Computed values

Crystal & Symmetry & System & measured & Theory & Remark & Result \\
\hline
rhombohedral Pb$_{2}$O$_{3}$ & R-3 & - & Pb2O3 (P21/c): volume = 15.28 Å³/atom (diffraction) & DFT (LDA) & doubtful: it relaxed to a cell whose proportions differ from the given one's by over 8% & volume per atom 16 Å3/atom \\
tetragonal PtB & P4/nmm & - & - & DFT-r2SCAN & - & N(E) within ~0.2 eV of E$_{F}$ 0.403 states/eV per atom; intraband plasma frequency ω$_{p}$ (isotropic average) 6.856 eV; basal-plane Drude plasma energy ħω_p 7.604 eV; free-carrier plasma energy in the c direction 5.039 eV; direction-averaged resistivity scaling figure of merit (ρ$_{0λ}$) 8.444 10⁻¹⁶ Ω m²; in-plane ρλ product 7.158 10⁻¹⁶ Ω m² \\
CaIrSn & P4/nmm & +1.5% biaxial strain in the (001) plane & - & DFT (LDA) & - & N(E) within ~0.2 eV of E$_{F}$ 0.492 states/eV per atom \\
tetragonal Ta$_{8}$Ge$_{3}$C & P422 & - & - & MACE-MPA-0 (machine-learned potential) & - & bulk modulus K 222 GPa \\
rhombohedral TaAgCl$_{6}$ & R-3 & at 0.5 GPa & - & rev-vdW-DF2 & without LO-TO splitting & highest Γ-point phonon frequency 371 1/cm \\
tetragonal ZnHg$_{2}$MgS$_{4}$ & I-42m & - & - & PET-OMat-S (machine-learned potential) & - & volume per atom 24 Å3/atom \\
C15 Co$_{2}$Nb & - & +1% biaxial strain in the (001) plane & - & PBEsol+DMFT & - & largest screened d-shell local moment in the paramagnetic phase 0.268 μB; maximum equal-time d-shell moment 1.756 μB; QP mass enhancement 1.417 \\
rhombohedral InScC & R-3m & - & - & DFT-PBEsol & doubtful: the cells may differ in a second way, such as a distortion that only some of them made, so their differences needn't come from the stated change & volume per atom 17 Å3/atom \\
orthorhombic TiTaB$_{4}$ & Pmmm & 1 + 1 superlattice & - & PET-MAD-S 1.6 (machine-learned potential) & - & bulk modulus K 213 GPa \\
Sr3AsP & P3m1 & - & - & DFT-PBEsol & - & Γ-point frequency of the computational cell's topmost phonon branch 223.4 1/cm; mixing enthalpy with respect to P-3m1 Sr$_{3}$P$_{2}$ and P-3m1 Sr$_{3}$As$_{2}$ 3.171 meV/atom \\
monoclinic Ga$_{2}$CaO$_{4}$ & P2$_{1}$/m & - & - & DFT-PBEsol & - & Debye temperature from elastic wave velocities 539.3 K \\
rhombohedral MoN & R3m & - & MoN (P63mc): volume = 10.01 Å³/atom (diffraction) & CHGNet 0.3.0 (machine-learned potential) & - & volume per atom 10 Å3/atom \\
cubic MgTe & F-43m & +2.4% uniaxial strain along [110] & unstrained MgTe (F-43m): band gap = 3.5 eV (quoted in the Experimental column of Table 1) & GLLB-SC & - & computed bandgap 4.4 eV \\
rhombohedral ZnHg$_{3}$CdS$_{5}$ & R3m & - & - & HSE12s+SOC & - & volume per atom 24 Å3/atom \\
CsNbO3 & R3m & - & - & DFT-r2SCAN & - & low-frequency dielectric constant 11 \\
NbP2 & C2/m & -0.5% biaxial strain in the (001) plane & - & HSEsol & - & elastic strain energy 0.794 meV/atom; half-trace of the in-plane stress tensor (compression negative) -1.728 GPa \\
O3-TiNaO$_{2}$ & - & - & a = 3.037, c = 16.26 Å (powder XRD) & DFT-r2SCAN & - & length of lattice vector a 2.976 Å; c 16.36 Å; volumetric mass density 4.086 g cm⁻³; average distance from each atom to its closest neighbor 2.133 Å; avg. distance from Ti to its 6 NNs 2.067 Å \\
rhombohedral TlOsCl$_{6}$ & R-3m & - & - & PBEsol+SOC & - & magnetization M 0.0 μ_B/atom \\
rhombohedral AlSc$_{2}$K$_{3}$Sb$_{3}$H$_{3}$ & R3 & - & - & HISS+SOC & doubtful & reciprocal of the direction-averaged inverse hole effective mass 2.530 mₑ \\
tetragonal Cu$_{2}$NiMo & P4mm & - & - & MS-B86bl & doubtful: the average over energy may be far from the value at the Fermi level itself, and can even change the other way & N(E) within ~0.2 eV of E$_{F}$ 0.674 states/eV per atom \\
cubic CoAsS & P2$_{1}$3 & on the lattice of RhAsS & - & DFT-r2SCAN & - & average distance from each atom to its closest neighbor 2.361 Å; average nearest-neighbor distance at the 6-coordinate Co site 2.425 Å \\
TiCu3 & Pm-3m & - & - & optB88-vdW & - & E$_{form}$ 0.1 eV per atom \\
Hg2SnGeAs2P2 & C2 & - & - & DFT-r2SCAN & - & volumetric mass density 6.582 g cm⁻³; average distance from each atom to its closest neighbor 2.455 Å; length of lattice vector a 8.364 Å; b-axis length 11.54 Å; c 5.904 Å; β angle of the conventional unit cell 134.6 ° \\
orthorhombic TiPSe & Immm & - & - & PET-OMat-S (machine-learned potential) & - & wavenumber of the lowest-lying optical phonon at the Brillouin zone centre (negative if imaginary) 129.8 1/cm \\